Computed values

According to PBE, a (10-11)-oriented Au4Ag surface in No. 166 (5.0 Å thick) has a surface energy σ of 0.81 J/m2.
According to PBEsol, a neutral Ta vacancy defect in TaWMo in No. 107 (cell size N_atoms = 27) has a density of electronic states g(E) within roughly 0.4 eV on either side of the Fermi level of 0.639 states/eV per atom.
According to HSE06, a nanosheet of HfSSe in No. 156 (number of layers: 4) has a theoretical smallest direct gap of 2.290 eV.
According to LDA, a nanosheet of SnPtS2Se2 in No. 6 (1-layer) (remark: doubtful) has a CBM depth below vacuum of 4.84 eV.
At the PET-OMat-S (machine-learned potential) level, Bi substituting for Te (next to 1 Cd and 3 Hg) in Cd2HgSTe2 in P3m1 (1 in 8) shows a ΔE_sub of 1.17 eV.
At the LDA level, Si incorporated on the B sublattice in calcite-type ferric borate in No. 167 (25% Si doping) (remark: not the ground state) shows a density of electronic states g(E) within roughly 0.4 eV on either side of the Fermi level of 0.625 states/eV per atom, a spin polarisation of the electronic states near the Fermi level of -54.25 %, a total spin magnetic moment of the cell of 18.48 μ_B and a largest local magnetic moment (spin contribution) of 3.873 μ_B.
At the PBE level, a neutral W vacancy defect in ordered W0.5Mo0.5Se2 in No. 187 (cell size N_atoms = 24) (remark: doubtful: the moment doesn't fit the electron count, so bands are partly filled on this k-mesh) shows a total spin magnetic moment of the cell of 0.719 μ_B and a largest local magnetic moment (spin contribution) of 0.137 μ_B.
According to PBE+U, ordered Li2Zr0.5Ti0.5O3 in No. 5 (remark: doubtful) has a harmonic average of the effective mass of holes over crystal directions of 1.401 m₀.
According to PBE, MgZnSnO4 in No. 26 has a mean atomic volume of 12.0 Å3/atom.
At the PBEsol level, the (11-20) surface of TlBiSeTe in R3m (4.4 Å film) shows a CBM depth below vacuum of 3.56 eV.
According to PBE, a (11-20)-oriented ordered Cd0.5Hg0.5Se0.5Te0.5 surface in No. 156 (6.7 Å thick) (remark: doubtful: it includes the strain energy of another functional's geometry) has a surface energy σ of 0.19 J/m2.
According to PBE, cesium triiodide (CsI3) in No. 62 has an E_f of -1.00 eV/atom. Measurements on it find a formation enthalpy of -361.9 kJ/mol (298.15 K, National Bureau of Standards evaluation of measurements).
At the PBE level, O incorporated on the N sublattice in layered hexagonal aluminum nitride in No. 194 (1 out of 24) (remark: doubtful) shows a total spin magnetic moment of the cell of 0.259 μ_B and a largest local magnetic moment (spin contribution) of 0.009 μ_B.
At the TPSS level, a (100)-oriented InGaAlAs3 surface in No. 44 (8.3 Å thick) shows a CBM depth below vacuum of 3.93 eV.
According to PBE+U+D3(BJ), the (10-10) surface of Cu2InAlO4 in P-3m1 (10.8 Å film) (remark: doubtful: it includes the strain energy of another functional's geometry) has a surface energy σ of 0.82 J/m2.
According to r²SCAN+rVV10, a nanosheet of GeBiSbSe4 in No. 160 (number of layers: 2) (remark: doubtful) has a work function φ of 4.39 eV.